Calculated properties

At the MS1 level, Pt2Te3Se (Pmc2_1) (remark: doubtful: it includes the strain energy of another functional's geometry) shows an E_f of -0.39 eV/atom.
According to DFT-PBEsol, TlIn3Cu2Cl4Br4 (Amm2) has an E_f of -0.70 eV/atom.
At the DFT-r2SCAN level, AuHS (Aem2) (remark: doubtful: it includes the strain energy of another functional's geometry) shows an E_f of -0.17 eV/atom.
At the SevenNet-0+D3(BJ) (machine-learned potential) level, RbSn2Br5 (I4/mcm) shows an E_f of -1.32 eV/atom.
According to BLYP, La5In3 (I4/mcm) (remark: doubtful: it includes the strain energy of another functional's geometry) has an E_f of -0.38 eV/atom.
According to MACE-MPA-0+D3(BJ) (machine-learned potential), Y2O2BrI (P4mm) (remark: doubtful: it relaxed to a cell whose proportions differ from the given one's by over 8%) has an E_f of -3.12 eV/atom.
At the DFT-PBEsol level, NbVSn2S6Se2 (Cm) shows an E_f of -0.61 eV/atom.
At the DFT (LDA) level, Ag2Cu5 (R-3m) (remark: doubtful: it includes the strain energy of another functional's geometry) shows an E_f of 0.11 eV/atom.
At the PET-OMat-S (machine-learned potential) level, CaCuIn (P-62m) shows an E_f of -0.30 eV/atom.
At the DFT-r2SCAN level, Ba2STe (Pmmn) shows an E_f of -2.24 eV/atom.
At the r²SCAN+rVV10 level, CdHgGeSiP4 (I-4) shows an E_f of -0.13 eV/atom.
At the WC level, Sc6MnZnN2 (R32) (remark: doubtful: it includes the strain energy of another functional's geometry) shows an E_f of -0.98 eV/atom.
According to DFT-r2SCAN, LaPd2Rh2Hg (Imm2) has an E_f of -0.46 eV/atom.
At the DFT-r2SCAN level, Li2TlICl2 (I-42m) shows an E_f of -1.60 eV/atom.
According to PET-OMAD-S+D3(BJ) (machine-learned potential), ZnPSeS2 (C2/m) has an E_f of -0.44 eV/atom.
At the revTPSS level, stillwellite-type PbBPO5 (remark: doubtful: it includes the strain energy of another functional's geometry) shows an E_f of -2.10 eV/atom.
At the DFT (LDA) level, Sc4RhCo2Zn (R-3m) (remark: doubtful: it includes the strain energy of another functional's geometry) shows an E_f of -0.50 eV/atom.
At the MACE-MPA-0 (machine-learned potential) level, NiAu3As8 (R-3) shows an E_f of -0.07 eV/atom.
At the DFT-PBEsol level, Ti2TaMoPt4Al8 (Fmm2) shows an E_f of -0.46 eV/atom.
At the DFT-PBEsol level, NaCu3ZrSe2S2 (Cmm2) shows an E_f of -0.73 eV/atom.
At the MS-B86bl level, BaPt2As (I-42d) (remark: doubtful: it includes the strain energy of another functional's geometry) shows an E_f of -0.79 eV/atom.
According to GAM, Nb8Ru (I4/mmm) (remark: doubtful: it includes the strain energy of another functional's geometry) has an E_f of -0.10 eV/atom.
At the DFT-HSE06 level, MgPtIn (F-43m) (remark: doubtful: it includes the strain energy of another functional's geometry) shows an E_f of -0.69 eV/atom.
According to DFT (LDA), L12 MnPd3 (Pm-3m) (remark: doubtful: it includes the strain energy of another functional's geometry) has an E_f of -0.10 eV/atom.
At the DFT-PBEsol level, In2CrAlO6 (R3) shows an E_f of -2.03 eV/atom.
According to DFT-r2SCAN, Ag3Al (C2/m) has an E_f of -0.03 eV/atom.
At the DFT-r2SCAN level, Fe5AgPt3Ni (Pmm2) (remark: doubtful: it includes the strain energy of another functional's geometry) shows an E_f of -0.13 eV/atom.
When CoPt (P4/mmm) is measured, the formation enthalpy is -25 kJ/mol (thermochemical compilation). At the DFT-r2SCAN level, CoPt (I41/amd) (remark: doubtful: it includes the strain energy of another functional's geometry) shows an E_f of -0.10 eV/atom.
According to DFT-r2SCAN, MgGa8 (I4/mmm) has an E_f of 0.07 eV/atom.
At the PET-MAD-S 1.6 (machine-learned potential) level, Cu6Zn (R-3) shows an E_f of -0.05 eV/atom.
According to DFT-HSE06, CaY2InN (P4/mmm) has an E_f of -1.04 eV/atom.
At the BEEF-vdW level, Ti4AuAsN2 (P-6m2) (remark: doubtful: it includes the strain energy of another functional's geometry) shows an E_f of -1.12 eV/atom.